{"compound": "cubic perovskite IrBaO3", "method": "DFT-PBEsol", "spin moment of Ir [μB]": 0.00}
{"compound": "Cs5P5Se12", "space_group": "P-4, No. 81", "method": "r²SCAN+D4", "volume [Å³ per atom]": 33.7, "measured": "volume = 33.46 Å³/atom (292 K, diffraction)"}